Simulation summary

Ba3As2Bi [P-62m]; AM05; E_f -1.04 eV per atom
Zr₂Ir₂Al₃Ga [Cm, monoclinic], +2% biaxial strain parallel to (010); DFT (PBEsol); atomic volume 17.0 A^3/atom
W [Pm-3n], -1% uniaxial strain along [111]; EAM (force field); atomic volume 15.2 A^3/atom; vs experiment: unstrained W (Pm-3n): volume = 16.42 Å³/atom (diffraction)
Zn₇S₂Se₂Te₃ [C2/m, monoclinic]; PET-OMat-S (machine-learned potential); lowest zone-centre optic mode frequency (negative when imaginary) -83.32 cm^-1